Calculated properties

PET-OMAD-S (machine-learned potential) predicts that spinel Y2CdSe4 has a V/N of 28.0 Å3/atom.
CHGNet 0.3.0+D3(BJ) (machine-learned potential) gives Ga4TeSe2S (space group No. 160) ((0001) biaxial strain, ε = +1.2%) a V/N of 24.3 Å3/atom.
MACE-MPA-0 (machine-learned potential) gives FeCo2Ni4Ag (space group No. 25) (remark: without LO-TO splitting) a highest Γ-point phonon frequency of 248 cm⁻¹.
Stillinger-Weber (force field) predicts that ordered Cd0.5Hg0.5Te (space group No. 156) (remark: without LO-TO splitting) has a highest Γ-point phonon frequency of 198 cm⁻¹.
HSEsol predicts that Mg2HfZrO6 (space group No. 225) has a theoretical minimum direct band gap of 2.059 eV.
GGA-PBE predicts that hafnium dioxide (space group No. 137) ((001) biaxial strain, ε = -1%) has a lattice constant a of 3.567 Å, a lattice parameter c of 5.264 Å, a mass density of 10.44 g/cm3, an average nearest-neighbor distance of 2.064 Å, a distance from oxygen to the closest atom in its first coordination shell of 2.064 Å and a maximum first-shell O–neighbour separation r_max of 2.064 Å. In experiments on unstrained HfO2 (tetragonal, P42/nmc), the density is 10.01 g/cm³ (theoretical density).
GGA-PBEsol predicts that ordered Cd0.25Zn0.75S (space group No. 156) ((0001) biaxial strain, ε = +2%) has a strain perpendicular to the (0001) plane of -1.349 %.
GGA-PBE gives IrCu2Al3 (space group Fmm2) a V/N of 14.3 Å3/atom.
MACE-MPA-0 (machine-learned potential) predicts that ordered TiSi0.75Ge0.25 (space group No. 69) (uniaxial strain ε = -1.2% along [001]) has an energy relative to the unstrained structure of 0.369 meV atom⁻¹ and a σ (uniaxial, tension positive) of -0.648 GPa.
GGA-PBE predicts that CaFe4Al8 (space group No. 42) has a highest spin magnetic moment among all atomic sites of 1.520 μB. In the lab, CaFe4Al8 (I4/mmm) shows an ordered moment of 0.714 μB (for Fe, 4 K, neutron powder diffraction).
SevenNet-0 (machine-learned potential) predicts that ordered AlP0.75As0.25 (space group No. 8) has a V/N of 21.5 Å3/atom.
GGA-PBEsol predicts that ordered Sn0.25Si0.75 (space group No. 42) (uniaxial strain ε = +1% along [001]) has an energy relative to the unstrained structure of 0.621 meV atom⁻¹ and a σ (uniaxial, tension positive) of 0.800 GPa.